DFT results

Bi2Sb4Te9 (P-3m1, No. 164), (0001) plane strained biaxially by -4.5%, remaining dimensions unchanged by r2SCAN+D3(BJ) -> elastic strain energy 43.93 meV per atom, average in-plane normal stress (+ tensile, − compressive) -4.985 GPa
ScTaB4 (Pmmm, No. 47), (001)-plane biaxial strain: -1.5% by PBE -> calculated electronic band gap 0.0 eV
SrPbTi2O6 (I4mm, No. 107) by PBE -> mean atomic volume 13 Å^3/atom
Sr2InTaO6 (C2/m, No. 12), (100)-plane biaxial strain: +3% by PBE -> elastic strain energy 19.92 meV per atom, average in-plane normal stress (+ tensile, − compressive) 7.404 GPa
InCuOTe (Pmm2), on the lattice of ScCuOTe by PBEsol -> average nearest-neighbor distance 2.158 Å, average In-site bond length (2 nearest neighbors) 2.099 Å
Sn6O (P-31m, No. 162) by LDA (VWN) -> average DOS within approximately ±0.2 eV of the Fermi level 0.546 states/eV per atom
CsCdFeF6 (Imma) by r2SCAN -> magnetic moment per atom 0.0 μB per atom
Pb2HfSnO6 (I4mm), at 6 GPa by PET-MAD-S 1.6 (machine-learned potential) -> mean atomic volume 13 Å^3/atom
CaCoSiO4 (Pnma) by PBE+U -> ΔH_f -2.8 eV atom⁻¹
CaBGeN (P4/nmm, No. 129) by optB88-vdW -> average DOS within approximately ±0.2 eV of the Fermi level 0.164 states/eV per atom
L21 NbFe2Al, (001) plane strained biaxially by +1.5%, remaining dimensions unchanged by PET-OMat-S (machine-learned potential) (remark: without LO-TO splitting) -> highest Γ-point phonon frequency 324 1/cm
TiPdNi2Ge4 (Pm) by LDA -> ΔH_f -0.3 eV atom⁻¹
SrCaTi2O6 (P4/mmm, No. 123) by PBE -> ΔH_f -3.1 eV atom⁻¹
SbFeO3 (R3c, No. 161), ferromagnetic configuration by LAK -> magnetic moment per atom 1.0 μB per atom
ordered NbAs0.25P0.75 (C2, No. 5) by PBE (remark: doubtful) -> average DOS within approximately ±0.2 eV of the Fermi level 0.126 states/eV per atom
ordered Sc0.5Ga0.5N (R-3m, No. 166) by MACE-MPA-0 (machine-learned potential) -> mean atomic volume 11 Å^3/atom
ordered RuGe0.5Si0.5 (P21, No. 4), (001)-plane biaxial strain: -2% by SevenNet-l3i5+D3(BJ) (machine-learned potential) -> mean atomic volume 13 Å^3/atom
ordered In0.25Al0.75As (Cm, No. 8), uniaxial [001] strain of +1% by SevenNet-l3i5+D3(BJ) (machine-learned potential) -> elastic strain energy 0.592 meV per atom, uniaxial tensile stress (negative in compression) 0.781 GPa
ordered GaSe0.5S0.5 (P3m1, No. 156), uniaxial [11-20] strain of +2% by PBE+D3(BJ) -> average lateral strain -0.501 %
La3YO6 (P3m1, No. 156) by HSE06@PBE -> calculated smallest direct gap 5.929 eV
TlZnLaMoO6 (F-43m, No. 216) by LDA (remark: doubtful: it includes the strain energy of another functional's geometry) -> ΔH_f -2.2 eV atom⁻¹
HfVSi4 (Amm2, No. 38) by revPBE -> calculated electronic band gap 0.0 eV
Ba2CaWO6 (Fm-3m, No. 225), (001)-plane biaxial strain: +1.6% by HSE06@PBE -> calculated smallest direct gap 4.633 eV; vs lab value: unstrained Ba2CaWO6 (I4/m): optical gap = 3.6 eV (at room temperature, from the onset of optical absorption)
LiF (F-43m, No. 216), pressure: 6 GPa by GW (G0W0@PBE) -> calculated electronic band gap 12.7 eV; vs lab value: LiF (NaCl structure, Fm-3m) at ambient pressure: band gap = 13.6 eV
KLiNb2Se4 (P-3m1) by PBE -> harmonic average of the effective mass of holes over crystal directions 0.599 mₑ
Ni5Ga3 (Cmmm) by PBE -> longest Ga bond length in the first coordination shell 2.838 Å
YAlO3 (R-3c, No. 167) by GW (G0W0@PBE) -> calculated smallest direct gap 7.085 eV
MnFeCo (I4mm, No. 107) by PBEsol -> a-axis lattice constant 2.788 Å, ρ 8.497 g/cm³, average nearest-neighbor distance 2.416 Å, shortest Co–neighbor distance in the first coordination shell 2.408 Å, longest Co bond length in the first coordination shell 2.432 Å
Ga3B2NP4 (R3m, No. 160) by PBEsol -> calculated electronic band gap 0.0 eV
ordered Ge1.5Si1.5N4 (Imm2, No. 44), (001)-plane biaxial strain: -1% by PBE -> longest Ge bond length in the first coordination shell 2.025 Å, lattice strain perpendicular to the (001) planes 0.774 %
TiS (P63/mmc) by PET-OMAD-S (machine-learned potential) -> lowest ω_opt(Γ) (< 0 if imaginary) 238.3 1/cm
Mg5ZnO6 (C2/m, No. 12), (001) plane strained biaxially by +2%, remaining dimensions unchanged by AM05 -> effective mass of electrons 0.30 mₑ